First-principles data

rhombohedral MgCdSnGeO6 (R3), biaxial ε∥ = -1.5%, (0001) plane; r2SCAN; volume 10.8 A^3/atom
Heusler MnNi2Al, -3% uniaxial deformation along [001]; SevenNet-0 (machine-learned potential); volume 12.1 A^3/atom
rhombohedral CdHgSeTe (R3m); PBEsol; volume 31.3 A^3/atom
monoclinic Sc2GaN3 (C2/m), -3% uniaxial deformation along [100]; PET-MAD-S 1.6 (machine-learned potential); volume 10.5 A^3/atom
Nb2WCrN4 (Pmm2); PBEsol; volume 9.9 A^3/atom
VNbO4 (I41md), spins ferromagnetic; PBEsol; volume 10.8 A^3/atom
tetragonal PbBi2SnO6 (P4/mmm); PET-OMat-S (machine-learned potential); volume 16.7 A^3/atom
melilite-type strontium magnesium disilicate; SevenNet-0 (machine-learned potential); volume 14.3 A^3/atom; vs experiment: volume = 13.81 Å³/atom (293 K, diffraction)